When LuRhGe (Pnma) is calculated with r²SCAN, the cell volume per atom is 17.8 Å³ per atom. In experiments on it, the volume is 17.73 Å³/atom (diffraction).
We ran HSE on TmFeO3 (Pnma) and found that its cell volume per atom is 10.9 Å³ per atom. In the lab, TmFeO3 (Pnma) shows a volume of 11.10 Å³/atom (diffraction).
We ran r²SCAN on Yb2CuAgSb2 (P3m1) (spin polarization neglected) and found that its cell volume per atom is 23.0 Å³ per atom.
When Ni6Pa2O11 (I4/mmm) is calculated with r2SCAN+U, the cell volume per atom is 12.5 Å³ per atom.
We ran GGA-PBE on RbClO4 (F-43m) and found that its cell volume per atom is 23.0 Å³ per atom. Measurements on RbClO4 (Pnma) find a volume of 16.82 Å³/atom (diffraction).
When Ba4Ir3Ge5 (R3) is calculated with GGA-PBE, the cell volume per atom is 26.8 Å³ per atom.
We ran r2SCAN+rVV10 on Ba2Mn2Bi2O (P63/mmc) and found that its cell volume per atom is 28.4 Å³ per atom. As measured, it has a volume of 28.68 Å³/atom (diffraction).
When Lu2Cr2O7 (P41212) is calculated with r2SCAN+U, the cell volume per atom is 12.7 Å³ per atom.